First-principles data

magnesium germanium diphosphide in I-42d (+2.25% [100]/[001] shear strain) was studied in HSE (remark: without LO-TO splitting), where its ω_max(Γ) equals 393 cm-1.
Within r²SCAN, Zn2Cu4Y in I4/mmm ((001) biaxial strain, ε = +1.5%) is found to have a DOS within ~0.2 eV of E_F of 0.449 states/eV per atom, an E_strain of 4.536 meV/atom and a mean in-plane normal stress in the tension-positive convention of 3.295 GPa.
Within optB88-vdW, HgP2 in Pna21 is found to have an average volume per atom of 23.3 Å3/atom.
Within HSE06+D3(BJ), WNbS3Te in P3m1 (remark: without LO-TO splitting) is found to have an ω_max(Γ) of 429 cm-1.
Within r2SCAN+D3(BJ), TaWSe3S in Pm (-0.75% biaxial strain in the (001) plane) (remark: without LO-TO splitting) is found to have an ω_max(Γ) of 371 cm-1.
Within Hartree-Fock, BiAlCdS in R3m is found to have a calculated bandgap energy of 5.43 eV.
Within MACE-MPA-0 (machine-learned potential), IrScLiP in F-43m is found to have a bulk elastic modulus of 151 GPa.
Bi2Cu2O2SSe in P4mm (+1.2% axial strain in the [001] direction) was studied in rVV10, where its E_strain equals 0.480 meV/atom and its uniaxial normal stress (compression negative) equals 0.727 GPa.
As measured, GeO2 (rutile-type, P42/mnm) has a highest zone-centre phonon of 873 cm⁻¹ (300 K, micro-Raman spectroscopy). Within GGA-PBEsol, germanium(IV) oxide in Ima2 (remark: without LO-TO splitting) is found to have an ω_max(Γ) of 960 cm-1.
Within HSE12, Mn3Mg3Se4Te2 in P3m1 (at the lattice parameters of Mg3Zn3Se4Te2) is found to have a calculated bandgap energy of 1.82 eV.
Zn3CdSi2O8 in R-3m was studied in PET-OMAD-S (machine-learned potential), where its C44 equals 55.97 GPa, its Poisson's ratio from the Hill-averaged bulk and shear moduli equals 0.346, its polycrystalline longitudinal elastic wave velocity v_l equals 6.931 km s⁻¹, its v_t (polycrystal) equals 3.367 km s⁻¹ and its Debye temperature derived from elastic moduli equals 518.9 K.
Within r²SCAN, Ge3Si2C in I-4m2 ((001) biaxial strain, ε = +0.5%) is found to have a strain perpendicular to the (001) plane of -0.317 %.
Within r2SCAN+SOC, Y5C in R-3m is found to have a DOS within ~0.2 eV of E_F of 1.098 states/eV per atom.
Within DFT-LDA, Zn2TiSb in P4/mmm is found to have an E_form of -0.13 eV per atom.
Within r2SCAN+D3(BJ), Ge2STe3 in Cm ((001) biaxial strain, ε = -0.8%) is found to have a unit-cell edge length a of 11.48 Å, a cell length b of 6.341 Å, a cell parameter along the c axis of 6.652 Å, a volumetric mass density of 4.673 g/cm^3, a mean nearest-neighbour distance of 2.421 Å and a shortest Ge nearest-neighbour distance of 2.254 Å.
Within r2SCAN+D4, In2Al5Sb7 in R3m (remark: doubtful) is found to have an effective mass of electrons of 0.23 m_e.
Sc6TeS12 in R-3 was studied in r²SCAN, where its volumetric mass density equals 3.275 g/cm^3, its mean nearest-neighbour distance equals 2.534 Å, its unit-cell edge length a equals 11.31 Å, its cell parameter along the c axis equals 10.74 Å and its average first-shell bond length around the S site equals 2.612 Å.
Within PET-OMat-S (machine-learned potential), CdMgSe2 in R3m is found to have a lattice thermal conductivity at 300 K, averaged over x, y and z of 7.834 W m⁻¹ K⁻¹, a phonon thermal conductivity κ_ph in the plane normal to c at 300 K of 8.311 W m⁻¹ K⁻¹, a lattice thermal conductivity in the c direction at 300 K of 6.879 W m⁻¹ K⁻¹ and an average lattice thermal conductivity of the isotopically pure crystal at 300 K of 8.108 W m⁻¹ K⁻¹.
Ag2AsS3 in Imm2 was studied in GGA-PBEsol, where its d_max from As to its first coordination shell equals 2.376 Å.
Within HSE, KHBr2 in R-3m is found to have a C13 of 8.42 GPa, a C33 of 20.31 GPa, a C44 of 1.16 GPa, a Poisson's ratio from the Hill-averaged bulk and shear moduli of 0.414, a polycrystalline longitudinal elastic wave velocity v_l of 2.299 km s⁻¹ and a v_t (polycrystal) of 0.882 km s⁻¹.
Within LAK, InMnV in I4mm is found to have a DOS within ~0.2 eV of E_F of 0.889 states/eV per atom and a ⟨v_F⟩ of 2.671 10⁵ m/s.
CuSrLiCl6 in P312 was studied in r²SCAN, where its magnetic moment equals 0.22 μ_B/atom.
Within GGA-PBEsol, zinc germanium dinitride in P6_3/mmc is found to have a lowest q = 0 optical phonon frequency ν_opt (minus sign if imaginary) of -57.49 cm-1.
SnMg2GeN4 in Pmn2_1 (-1% axial strain in the [100] direction) was studied in r²SCAN, where its unit-cell edge length a equals 6.467 Å, its cell length b equals 5.873 Å, its cell parameter along the c axis equals 5.339 Å, its volumetric mass density equals 4.847 g/cm^3, its mean nearest-neighbour distance equals 1.936 Å and its shortest Ge nearest-neighbour distance equals 1.859 Å.
Sn5Sr in P6/mmm was studied in MACE-MPA-0 (machine-learned potential) (remark: without LO-TO splitting), where its ω_max(Γ) equals 129 cm-1.
OsSr2O6 in P-3 was studied in DFT-LDA (remark: doubtful), where its effective mass of electrons equals 0.87 m_e.
SnSi3 in Pmmn (-4.5% axial strain in the [010] direction) was studied in HSE, where its calculated bandgap energy equals 0.70 eV.
Within HSE, WVS2Te2 in P-6m2 is found to have a DOS within ~0.2 eV of E_F of 0.369 states/eV per atom, a spin polarisation in the vicinity of the Fermi level of 35.93 % and a maximum local spin moment of 1.331 Bohr magnetons.
Ga5In2P4As3 in Cm was studied in r²SCAN, where its average volume per atom equals 22.8 Å3/atom.
Within B1WC, AlGa4P4Sb in Imm2 ((001) biaxial strain, ε = -3%) is found to have a calculated bandgap energy of 1.06 eV.
Within DFT-LDA, magnesium silicon arsenide in Cm is found to have an E_form of -0.25 eV per atom.
Within GGA-PBEsol, Zn3Pd2 in P-3m1 is found to have a lowest q = 0 optical phonon frequency ν_opt (minus sign if imaginary) of 100.8 cm-1.